First-principles data

Within PBEsol, Li2(IO3)2(O2) in P1 is found to have a volume of 14.8 Å3/atom. Experiment gives Li2(IO3)2(O2) (P21/c) a volume of 14.40 Å³/atom (diffraction). rock-salt manganese(II) oxide was studied in r²SCAN+U, where its volume equals 11.0 Å3/atom. Measurements on MnO (Fm-3m) find a volume of 10.97 Å³/atom (diffraction). Within r²SCAN, H7 Mg2 Mn1 in No. 77 is found to have a magnetic moment of 0.00 μ_B/atom. LuAlF6 in C2221 was studied in r²SCAN, where its magnetic moment equals 0.00 μ_B/atom. Within HSE06, CaMgTe$_2$ in Pna2$_1$, No. 33 is found to have a calculated E$_g$ (direct) of 2.75 eV. Na$_7$Fe$_2$O$_2$Cl$_9$ in Immm, No. 71 was studied in r²SCAN+U+rVV10, where its magnetic moment equals 0.00 μ_B/atom. Within r²SCAN, protactinium pentoxide in R$\bar{3}$m, No. 166 is found to have a magnetic moment of 0.00 μ_B/atom. VWC$_2$ in R3m, No. 160 was studied in r²SCAN (remark: the magnetic order is undecided), where its maximum magnetic moment on an individual atom equals 0.37 Bohr magnetons and its absolute DOS spin polarization at E$_F$ equals 15 %. Cs2Mn5O9 in P-3m1 (element: Mn) was studied in PBEsol+U+V (U and V by linear response), where its largest atomic magnetic moment from PBEsol+U+V equals 3.87 Bohr magnetons. Within r²SCAN, ScCo$_2$B$_2$ in I4/mmm, No. 139 is found to have a magnetic moment of 0.00 μ_B/atom. Cs3NiF5 in P4/mmm was studied in r²SCAN+U, where its calculated band gap equals 4.90 eV. KMgIr$_4$ZnAs$_2$ in P4/mmm, No. 123 (no spin) was studied in r²SCAN, where its volume equals 18.3 Å3/atom.